Computed values

With DFT-PBEsol, we obtain for MnFeCoNi in Pmm2 (remark: not the ground state) a magnetic moment per atom of 0.92 μB/atom. Experimentally, MnFeCoNi (fcc, Fm-3m) has a saturation moment per atom of 0.19 μB (as-cast, not at 0 K). Calculations on Cu2Mn2AsSb in P21/m (-4.5% uniaxial strain along [100]) with DFT-PBE yield a volume of 16.0 Å^3/atom. Calculations on PdSeS in Pca21 with rev-vdW-DF2 yield a lattice constant a of 5.777 angstrom, a unit-cell edge length b of 5.686 angstrom, a c-axis length of 7.374 angstrom, a mass density of 5.963 g/cc, a mean nearest-neighbour distance of 2.301 angstrom and a shortest center-to-vertex distance in the Se coordination polyhedron of 2.273 angstrom. With LAK, we obtain for ScNbO4 in P-4m2 (on the lattice of YNbO4) a calculated lowest direct band-gap energy E_dir of 2.418 eV. In experiments on unstrained ScNbO4 (monoclinic wolframite-type, P2/c), the band gap is 4.8 eV (powder, UV-vis diffuse reflectance). With DFT-PBE, we obtain for Sc2FeO3S in P-6m2 a largest on-site spin moment of 3.630 Bohr magnetons. Calculations on LuYO3 in P3m1 (ε_biax = +2% in the (0001) plane) with DFT-PBEsol yield a volume of 12.9 Å^3/atom. Calculations on 3R-MoSe2 with rev-vdW-DF2 yield an electron band mass of 0.60 m_e. In the lab, MoSe2 (P63/mmc) shows an electron mass of 0.8 m_e (monolayer). Calculations on Li2TaSbO6 in R-3 with DFT-PBE (remark: without LO-TO splitting) yield an ω_max(Γ) of 823 1/cm. With PBE+D3(BJ), we obtain for CoCuSb6 in Pmn21 (+1.5% axial strain in the [010] direction) a near-Fermi-level density of states (DOS, window half-width ≈ 0.4 eV) of 0.507 states/eV per atom, a strain energy E_s of 0.695 meV/atom and a stress along the uniaxial loading direction (positive for tension) of 0.716 GPa. Calculations on ErScAuGa in F-43m with PET-OMat-S (machine-learned potential) yield a K_0 of 82 GPa. With MACE-MPA-0 (machine-learned potential), we obtain for MnFe2Co in P3m1 an elastic constant C44 of 50.02 GPa, a ν (Hill average) of 0.256, a polycrystalline longitudinal sound velocity of 5.088 km s⁻¹, a polycrystalline transverse sound velocity of 2.914 km s⁻¹ and a θ_D from the mean sound velocity of 437.8 K. Calculations on Ta5NbN6 in R3 (pressure: 9 GPa) with DFT-PBEsol yield a volume of 12.4 Å^3/atom. Calculations on NiAs2 in Fm-3m (+0.5% axial strain in the [110] direction) with DFT-PBE yield a volume of 17.1 Å^3/atom. As measured, unstrained NiAs2 (Pnnm) has a volume of 16.29 Å³/atom (diffraction). Calculations on Sn3SSe5 in R3 (ε_biax = +1.5% in the (0001) plane) with PBE+D3(BJ) yield a volume of 25.4 Å^3/atom. With PET-OMat-S (machine-learned potential), we obtain for GaAlN2 in P3m1 a lowest ω_opt(Γ) (< 0 if imaginary) of 184.4 1/cm. Calculations on ThO2 in Fm-3m (+1.8% shear strain between [001] and [110]) with HSEsol yield a calculated band gap E_g of 6.06 eV. Experiment gives unstrained ThO2 (Fm-3m) a band gap of 5.5 eV (approximate).